PBEsol predicts that zirconium monotelluride (ZrTe) (#186) has a min. optical phonon freq. at Γ (imag. as negative) of -33.31 cm⁻¹.
optB86b-vdW predicts that BiAsTe3 (#11) has a CBM effective mass of 0.16 m_0.
Experiment gives Y2Si2O7 (C2/m) a volume of 12.92 Å³/atom (280 K, diffraction). PBEsol gives beta-yttrium pyrosilicate a mean atomic volume of 12.9 A^3/atom.
When unstrained CaF2 (Fm-3m) is measured, the band gap is 12.6 eV. HISS gives alpha-calcium fluoride (+1% uniaxial strain along [110]) a calculated band gap of 10.56 eV.
PBEsol gives Ba2HgO3 (#166) a calculated band gap of 2.37 eV.
r2SCAN gives BaSrICl3 (#160) a mean electronic dielectric constant ε∞ of 2.911, an orientationally averaged refractive index in the long-wavelength limit of 1.706 and a double refraction (ne − no) of -0.010.
sX-LDA predicts that In4AsPBi2 (#82) (+1.5% biaxial strain in the (001) plane, other dimensions held) has a calculated band gap of 0.00 eV.
r2SCAN gives BeGeSb2 (I-42d) a calculated band gap of 0.22 eV.